Q: What does PET-OMAD-S (machine-learned potential) give for hexagonal SnGe in P63mc?
A: The energy relative to the R-3m structure is -65.53 meV/atom.

Q: What does PBE give for orthorhombic CdZnSSe in Pmm2 ([001] axis strained by +1.6%, remaining dimensions unchanged)?
A: The mean distance to the nearest neighbour is 2.476 Å, the shortest distance from Se to its first shell of neighbours is 2.500 Å and the longest distance from Se to its first shell of neighbours is 2.668 Å.

Q: What does PBEsol give for tetragonal Cd4HgTe5 in I-4 (+2% (001) biaxial strain)?
A: The volume is 35 Å³/atom.

Task: estimate the PET-OMat-S (machine-learned potential) result for hexagonal TiAl in P-6m2.
Answer: lowest optical phonon at the zone centre (negative if imaginary) 198.3 cm⁻¹

Q: What does PBEsol give for Ca3BN3 in P4/mmm (+0.75% uniaxial strain along [100])?
A: The lattice constant c is 8.055 Å, the density is 2.853 g/cm³, the mean distance to the nearest neighbour is 1.895 Å, the shortest distance from N to its first shell of neighbours is 1.353 Å, the longest distance from N to its first shell of neighbours is 2.501 Å and the mean transverse strain is -0.164 %.
Measurements on unstrained Ca3BN3 (P4/mmm) find a = 3.549, c = 8.214 Å (diffraction).

Task: estimate the PBE+D3(BJ) result for orthorhombic NbMoReWS8 in Pmm2.
Answer: formation energy -0.9 eV/atom

Q: What does PBE give for CdHgSTe in P3m1?
A: The lowest optical phonon at the zone centre (negative if imaginary) is 21.27 cm⁻¹.

Task: estimate the PBE0@PBE result for Si2CGe in I-42d.
Answer: computed smallest direct gap 1.744 eV

Q: What does RPBE give for wurtzite GaAs (-0.75% (0001) biaxial strain)?
A: The energy relative to the unstrained cell is 1.382 meV/atom and the mean in-plane stress, positive in tension is -1.083 GPa.

Task: estimate the PBE+U result for monoclinic FeGa2P3O12 in C2.
Answer: computed gap between filled and empty bands at the mesh's k-points, which can be wider than the band gap (0 if under 0.1 eV) 2.86 eV

Q: What does PBE give for orthorhombic IrNi2Cu in Pmmm?
A: The volume is 12 Å³/atom.

Q: What does revPBE give for trigonal WMoN2 in P3m1?
A: The volume is 10 Å³/atom.

Task: estimate the PBE result for Ga3AlPSb3 in Cm.
Answer: lattice constant a 14.14 Å, lattice constant b 4.275 Å, lattice constant c 7.396 Å, density 4.769 g/cm³, mean distance to the nearest neighbour 2.539 Å and β of the conventional cell 100.0 °

Task: estimate the MACE-MPA-0 (machine-learned potential) result for rhombohedral Zn5S4Se in R3m (remark: without LO-TO splitting).
Answer: highest zone-center phonon frequency 311 cm-1

Task: estimate the PBE result for hexagonal NiPt in P-6m2.
Answer: net magnetic moment 0.5 μB/atom
When NiPt (disordered, Fm-3m) is measured, the saturation moment per atom is 0.25 μB (disordered, vibrating sample magnetometer).

Task: estimate the r2SCAN result for HgV2P2O10 in Fdd2.
Answer: net magnetic moment 0.1 μB/atom

Task: estimate the PBEsol result for monoclinic ReTcB4 in C2/m.
Answer: shortest distance from Re to its first shell of neighbours 2.219 Å and longest distance from Re to its first shell of neighbours 2.245 Å

Task: estimate the r2SCAN+D3(BJ) result for Ga4Al2P3As3 in P3m1.
Answer: computed band gap 1.2 eV

Q: What does PBEsol give for ZrTa4W3C8 in R3m (-0.8% biaxial strain in the (0001) plane)?
A: The computed band gap is 0.0 eV.

Task: estimate the PBEsol result for monoclinic Sn3N2P2 in P21/m (remark: without LO-TO splitting).
Answer: highest zone-center phonon frequency 758 cm-1

Q: What does PBEsol give for trigonal Zn8S7Se in P3m1?
A: The mean electron effective mass is 0.16 m_e.

Q: What does MACE-MPA-0 (machine-learned potential) give for tetragonal Pb2HfRuO6 in P4mm?
A: The lowest optical phonon at the zone centre (negative if imaginary) is -27.03 cm⁻¹.

Q: What does PBE give for trigonal ZrHf2C2Si in P3m1 (-2.4% (0001) biaxial strain)?
A: The density of states within about 0.2 eV of the Fermi level is 0.265 states/eV per atom.

Task: estimate the PBE result for tetragonal BaSrHf2O6 in P4/mmm (pressure: 12 GPa).
Answer: volume 13 Å³/atom